omeiite (OsAs2) by r2SCANh => theoretical lowest direct bandgap 1.59 eV
neodymium scandate (space group Pnma), on the r2SCAN structure by an optimally tuned hybrid (remark: 4f levels left out) => theoretical lowest direct bandgap 6.75 eV [experiment: NdScO3 (Pnma): band gap 5.52 eV (film, ellipsometry)]
KSbSe2 (space group P-1), on the r2SCAN+rVV10 structure by G₀W₀@PBE => theoretical lowest direct bandgap 2.33 eV
potassium tantalate (space group Pm-3m) by rev-vdW-DF2 => theoretical lowest direct bandgap 2.77 eV [experiment: smallest direct gap 4.15 eV (295 K, spectroscopic ellipsometry)]